Calculated properties

| Crystal | Space group | System | Theory | Remark | Result | experiment |
|---|---|---|---|---|---|---|
| 1T-SnSe2 | P-3m1 | Rh substituting for Sn, 1 in 9 | HSE06+D3(BJ) | doubtful: it includes the strain energy of another functional's geometry | substitution energy -0.05 eV | - |
| zirconium titanium chromium nitride (Zr2Ti2CrN5) | I4/mmm, No. 139 | v(N)^0 defect (next to 1 Cr, 1 Ti and 4 Zr), 50-atom simulation cell | DFT (PBEsol) | - | DOS near E_F (about ±0.4 eV) 0.406 states/eV per atom; spin polarisation near the Fermi level 3.76 %; cell spin magnetic moment 13.16 μB; largest atomic spin magnetic moment 2.368 μB | - |
| rubidium zinc germanide (Rb2ZnGe) | Cmcm, No. 63 | - | hybrid DFT (HSE06) | - | calculated maximum gap around the Fermi energy 0.764 eV; calculated E_gap (HOMO-LUMO) 0.764 eV | - |
| indium bismuth telluride (InBi4Te7) | P-3m1, No. 164 | W(Bi) defect (site 1 of 2), dopant: W, 8.33% | r2SCAN+D3(BJ) | - | DOS near E_F (about ±0.4 eV) 0.176 states/eV per atom | - |
| CoAuIn | P3m1 | (11-20) surface, 6.7 Å film | DFT (r2SCAN) | - | work function 4.46 eV | - |
| thallium nickel gallium fluoride (TlNiGaF6) | P312, No. 149 | v(F)^0 defect, relative to the pure elements, supercell of 27 atoms | hybrid DFT (HSE06) | - | formation enthalpy 5.31 eV | - |
| Bi2Pd intermetallic | Fm-3m, No. 225 | - | PBEsol+DMFT | - | maximum dynamically screened moment of a d shell in the paramagnetic state 0.012 μB; maximum short-time (τ = 0) d-shell moment 0.694 μB; mass enhancement factor 1.008 | - |
| W2RuPt | I4/mmm | (100) surface, 3.9 Å film | DFT (PBEsol) | - | DOS near E_F (about ±0.2 eV) 0.835 states/eV per atom | - |
| yttrium tantalum niobium oxide (Y5TaNbO12) | C2, No. 5 | - | SOGGA | - | DOS near E_F (about ±0.4 eV) 0.078 states/eV per atom | - |
| TiTaMoRu intermetallic | F-43m, No. 216 | Sc(Ta) defect, 1/8 substitution | DFT (r2SCAN) | - | cell length a 6.297 Å; average distance from the dopant site to its 8 nearest neighbors 2.765 Å; volume change per atom 0.371 % | - |
| PdAu4In intermetallic | - | thin (100)-oriented layer, ≈9-Å-thick layer, indices in the ordered crystal's lattice basis | hybrid DFT (HSE06) | - | calculated bandgap energy 0.00 eV | - |
| Mg2CuGaS4 | I-42m | Se substituting for S, 1 in 16 | DFT (r2SCAN) | - | substitution energy 0.42 eV | - |
| Pt2CuGa | I4/mmm | (100) surface, 4.0 Å film | HISS+SOC | - | calculated bandgap energy 0.00 eV | - |
| MoPt2Cu intermetallic | P4/mmm, No. 123 | Nb(Mo) defect, 1/8 substitution | hybrid DFT (HSE06) | - | DOS near E_F (about ±0.4 eV) 0.439 states/eV per atom | - |
| antiperovskite Co4N | - | Sb(Co) defect (12-fold site), 1/28 substitution | hybrid DFT (HSE06) | - | cell spin magnetic moment 47.52 μB; largest atomic spin magnetic moment 2.275 μB | - |
| zirconium oxide (ZrO2) | C2/m, No. 12 | - | hybrid DFT (HSE06) | - | volume per atom 14.8 Å^3/atom | ZrO2 (P21/c): volume = 11.88 Å³/atom (diffraction) |
| barium scandium oxide (Ba2Sc2O5) | Cm, No. 8 | F(O) defect (4-fold site), 1/20 substitution | DFT (r2SCAN) | doubtful: the cell, or its vacuum, may be too small for this result | calculated maximum gap around the Fermi energy 1.777 eV; calculated E_gap (HOMO-LUMO) 0.800 eV | - |
| Mg2Sc2Au2AgZn | P-4m2, No. 115 | v(Sc)^0 defect, 32-atom simulation cell | DFT (PBEsol) | - | DOS near E_F (about ±0.4 eV) 0.554 states/eV per atom | - |
| cesium strontium bismuth bromide (CsSrBiBr6) | P312, No. 149 | (11-20) slab, 15.3 Å thick film | hybrid DFT (HSE06) | - | calculated bandgap energy 3.91 eV | - |
| lanthanum iron aluminum silicide (La3FeAl3Si2) | P31m, No. 157 | v(La)^0 defect, relative to the pure elements, supercell of 27 atoms | r2SCAN+rVV10 | doubtful: the cells may be in different spin or electronic states, so their differences needn't come from the stated change | formation enthalpy 2.69 eV | - |
| CuH6N2Br | C2/c, No. 15 | Ge(N) defect, 1/12 substitution | r2SCAN0 | - | calculated E_gap (HOMO-LUMO) 0.000 eV | - |
| Cd2SeTe | Cm | (010) surface, 11.1 Å film | DFT (PBEsol) | - | electron affinity 4.15 eV | - |
| A15 V3Al | - | Mo(Al) defect, dopant: Mo, 12.5% | DFT (r2SCAN) | - | DOS near E_F (about ±0.4 eV) 1.207 states/eV per atom; spin polarisation near the Fermi level -7.60 %; cell spin magnetic moment 8.538 μB; largest atomic spin magnetic moment 0.323 μB | - |
| Au2Cu8Si | - | (100) film, about 13 Å thick (on the ordered crystal's own axes), with Li for the outermost Au | hybrid DFT (HSE06) | - | calculated bandgap energy 0.00 eV | - |